Calculated properties

Task: estimate the OFR2 result for a neutral copper interstitial in CuPt7Ca2P3 in No. 119 (vs. pure elements, 26 atoms/cell) (remark: doubtful: it includes the strain energy of another functional's geometry).
Answer: formation energy 0.53 eV

Task: estimate the DFT-PBEsol result for a substitutional lead impurity at the indium site in hexagonal gadolinium indate (1-in-6 replacement) (remark: doubtful).
Answer: net spin moment of the cell 41.12 μB and largest spin moment on one atom 6.864 μB

Q: What does GW (G₀W₀@r²SCAN) give for RbScF2Cl2 in P4/mmm?
A: The theoretical widest gap near the Fermi level is 8.648 eV and the theoretical gap between filled and empty levels is 8.648 eV.

Task: estimate the AM05 result for a substitutional magnesium impurity at the germanium site (site 2 of 3) in IrGe4 in No. 152 (1-in-24 replacement) (remark: doubtful: it includes the strain energy of another functional's geometry).
Answer: substitution energy 0.43 eV

Task: estimate the BEEF-vdW result for a neutral H interstitial in Cd2Zn3Te5 in Cm (30-atom cell, from the pure elements) (remark: doubtful: it includes the strain energy of another functional's geometry).
Answer: formation energy 2.16 eV

Task: estimate the hybrid DFT (HSE06) result for AgYSe2 (0 0 1) in No. 113 (t_film = 4.3 Å).
Answer: theoretical band gap 3.24 eV

Q: What does WC give for Zn substituting for B in LiBaBO3 in P21/c (1 in 8)?
A: The net spin moment of the cell is 0.994 μB and the largest spin moment on one atom is 0.297 μB.

Q: What does MS-PBEl give for Na2RbSbO4 (1 0 0) in No. 121 (t_film = 11.9 Å)?
A: The ionization potential is 6.19 eV.

Q: What does WC give for AlGaIn2Te4 (1 0 0) in No. 5 (t_film = 7.0 Å)?
A: The electron affinity is 3.77 eV.

Task: estimate the optB88-vdW result for GaAlIn6Se6S2 in No. 1.
Answer: hole mass (harmonic mean over directions) 0.264 m_e

Task: estimate the DFT (LDA) result for Cs2PbCl2At2 in I4/mmm.
Answer: mean electron effective mass 0.30 electron masses

Q: What does PET-MAD-S 1.6 (machine-learned potential) give for Pt2Pd2Zr3As4 in No. 42?
A: The highest zone-centre vibration of the computed cell is 236.6 cm⁻¹ and the energy of mixing from Zr3Pt4As4 and Zr3Pd4As4 in the I-42m structure is 5.622 meV/atom.

Task: estimate the hybrid DFT (HSE06) result for CaTiO3 (calcium titanium oxide) in No. 74.
Answer: theoretical widest gap near the Fermi level 3.752 eV and theoretical gap between filled and empty levels 3.752 eV
As measured, CaTiO3 (perovskite, Pnma) has a band gap of 3.5 eV (approximate).

Task: estimate the DFT (r2SCAN) result for ZnKP (11-20) in No. 194 (t_film = 8.1 Å).
Answer: ionization potential 3.90 eV

Q: What does hybrid DFT (HSE06) give for Al4Ni3Rh (1 1 0) in No. 123 (t_film = 4.1 Å)?
A: The theoretical band gap is 0.00 eV.

Task: estimate the DFT-PBEsol result for the (100) surface of Sc4SiSe3 in I4/mmm (5.4 Å film).
Answer: theoretical band gap 0.00 eV

Q: What does r²SCAN+D3(BJ) give for S substituting for Se in 2H-NbSe2 in P63/mmc (1 in 16)?
A: The substitution energy is -0.55 eV.

Q: What does r²SCAN+SOC give for a two-dimensional structure of Sn2Ti2NbS10 in No. 12 (2L) (remark: doubtful: the cells may differ in a second way, such as a distortion that only some of them made, so their differences needn't come from the stated change)?
A: The work function is 5.92 eV.

Task: estimate the DFT (r2SCAN) result for a substitutional indium impurity at the gallium site in Sn2GaAu2 in No. 36 (1-in-6 replacement).
Answer: density of states within about 0.4 eV of the Fermi level 0.270 states/eV per atom

Q: What does hybrid DFT (HSE06) give for TaSr2BaN3 in No. 38?
A: The theoretical band gap is 1.53 eV.

Task: estimate the DFT-PBEsol result for a substitutional zinc impurity at the aluminum site (next to 6 Al, 4 Co and 4 Cu) in Al4Cu2CoRu in No. 99 (1-in-16 replacement).
Answer: substitution energy 0.75 eV

Q: What does hybrid DFT (HSE06) give for a substitutional tungsten impurity at the bismuth site (3-fold site) in laitakarite (Bi4Se3) (1-in-16 replacement) (remark: doubtful: it includes the strain energy of another functional's geometry)?
A: The substitution energy is 4.03 eV.

Q: What does DFT (r2SCAN) give for Li substituting for Au (site 2 of 3) in Pd2Au5Zn in Pbam (5% Li)?
A: The density of states within about 0.4 eV of the Fermi level is 0.254 states/eV per atom.

Task: estimate the hybrid DFT (HSE06) result for a neutral cadmium monovacancy (site 2 of 2) in Zn2HgCd2S5 in No. 8 (supercell of 30 atoms).
Answer: theoretical widest gap near the Fermi level 2.027 eV and theoretical gap between filled and empty levels 0.000 eV

Task: estimate the r²SCAN+D4 result for demicheleite-(Cl) (bismuth sulfide chloride).
Answer: volume 25.9 Å³ per atom
As measured, BiSCl (Pnma) has a volume of 25.79 Å³/atom (diffraction).

Task: estimate the hybrid DFT (HSE06) result for a neutral Ag vacancy (site 1 of 4) in Ag9Zn2Al in P4/mmm (24-atom cell, from the pure elements) (remark: doubtful: it includes the strain energy of another functional's geometry).
Answer: formation energy 0.62 eV

Q: What does SevenNet-l3i5 (machine-learned potential) give for rock-salt titanium mononitride?
A: The volume is 9.6 Å³ per atom.
In experiments on it, the volume is 9.51 Å³/atom (diffraction).

Task: estimate the HSE03 result for neutral copper in an interstitial position in CrF5 (chromium pentafluoride) in No. 15 (supercell of 36 atoms) (remark: doubtful).
Answer: theoretical widest gap near the Fermi level 0.319 eV

Task: estimate the DFT-PBEsol result for a substitutional tantalum impurity at the titanium site (site 1 of 2) in Ti3GeO8 in No. 115 (1-in-12 replacement) (remark: doubtful: the k-mesh, or the interpolation on it, may be too coarse).
Answer: net spin moment of the cell 0.323 μB and largest spin moment on one atom 0.035 μB

Q: What does DFT-PBEsol give for a substitutional silver impurity at the tantalum site in 211 MAX phase AlTa2C (1-in-16 replacement)?
A: The density of states within about 0.4 eV of the Fermi level is 0.330 states/eV per atom.

Q: What does hybrid DFT (HSE06) give for Sr2SiO4 (strontium orthosilicate) in No. 70?
A: The theoretical band gap is 5.67 eV.

Q: What does v2-sregTM give for Ag8Au in No. 139 (remark: doubtful: the k-mesh, or the interpolation on it, may be too coarse)?
A: The density of states within about 0.2 eV of the Fermi level is 0.257 states/eV per atom.